Simulation summary

When CoMoRu2 [P4/mmm] (on the lattice of TaRu2Co) is calculated with MS2, the density of electronic states g(E) within roughly 0.2 eV on either side of the Fermi level is 0.695 states/eV per atom, the avg. Fermi velocity v_F is 4.631 10⁵ m/s, the near-E_F spin polarization is -17.10 % and the largest local magnetic moment (spin contribution) is 0.984 μB.
We ran SOGGA on rock-salt TeZn [Fm-3m] and found that its calculated E_g is 0.00 eV. Experimentally, TeZn (F-43m) has a band gap of 2.39 eV (2 K).
We ran HSE06+D3(BJ) on Br6Ca2Pb [C2/m] (+2.4% biaxial strain in the (001) plane, other dimensions held) and found that its calculated E_g is 4.22 eV.
We ran MACE-MPA-0 (machine-learned potential) on Al3AsInN3 [R3m] (-0.75% biaxial strain in the (0001) plane) and found that its mean atomic volume is 14.3 Å³/atom.
We ran DFT (r2SCAN) on AlC2V4Zn [P-6m2] and found that its ρ_calc is 5.609 g/cm³, its mean nearest-neighbour distance is 2.182 Å, its a-axis lattice constant is 2.897 Å, its length of lattice vector c is 13.04 Å and its mean bond length between the Zn site and its 12 nearest neighbours is 2.813 Å.
When AsCaCdSbSr [Cmc21] is calculated with SOGGA, the mean atomic volume is 28.2 Å³/atom.
When LaNiBN [P4/nmm] is calculated with r²SCAN+rVV10, the density of electronic states g(E) within roughly 0.2 eV on either side of the Fermi level is 0.428 states/eV per atom.
We ran DFT-PBEsol on BiScS3 [P21/m] and found that its mean atomic volume is 24.7 Å³/atom.
When NbSiTa [Fmmm] is calculated with DFT-PBEsol, the bulk modulus B is 215 GPa.
When F6LiRbZn [P312] (-1.5% uniaxial strain along [0001]) is calculated with hybrid DFT (HSE06), the mean atomic volume is 15.8 Å³/atom.
When Al2Ir2Nb3NiZn [Amm2] is calculated with HSE12s, the density of electronic states g(E) within roughly 0.2 eV on either side of the Fermi level is 0.291 states/eV per atom.
When CrNi2S4 [I-42m] is calculated with vdW-DF-cx, the formation energy from the elements is -0.66 eV atom⁻¹.